HSE06 with spin-orbit coupling predicts that TiTe3 (space group P21/m) has a HSE06 band gap reduction due to spin-orbit coupling of 0.00 eV and an Eg (HSE06, no SOC) of 0.00 eV.
r²SCAN predicts that Ti5Sb(110) (space group C2/m) has a γ_surf of 1.63 J/m^2.
r²SCAN gives Ga4SnO8 (space group C2/m) a rigidity modulus of 73 GPa and a tensile modulus of 190 GPa.
r²SCAN predicts that Mg3Ru2(310) (space group P4132) has a γ_surf of 1.49 J/m^2.
r²SCAN gives MgBeSi2P4 (space group I-4) a density ρ of 2.36 g/cm3, an energy above the convex hull of competing phases of 54 meV atom⁻¹ and a cohesive energy Ec of 3.98 eV per atom.
r²SCAN gives BaIn4 (space group I4/mmm) a theoretical electronic band gap of 0.00 eV.
HSE06, with r2SCAN's spin-orbit correction predicts that stibnite Sb2S3 (space group Pnma) has a theoretical bandgap of the PV cell absorber of 1.76 eV. In experiments on it, the band gap is 1.7 eV (0 K).
r2SCAN+rVV10 predicts that MoGa2 (space group Cmcm) has a ΔHf of -0.20 eV per atom.
HSE06 gives La3Al5O12 (space group Ia-3d) a theoretical electronic band gap of 5.24 eV.
r²SCAN predicts that YNiSn (space group Pnma) has a volume of 20.2 Å3/atom. When it is measured, the volume is 20.30 Å³/atom (diffraction).
r2SCAN+DMFT at 600 K with no U on the anions gives HfTi3O8 (space group P2/c) (double counting: following, bands: r2scan, kelvin: 600) a magnetic-ion character at the poorer band edge in DMFT, set to 0 if gapless or if a wide band determines the gap of 0.00 %.
r²SCAN predicts that VMn2NiAs2 (space group Pmc21) has a bulk elastic modulus of 104 GPa.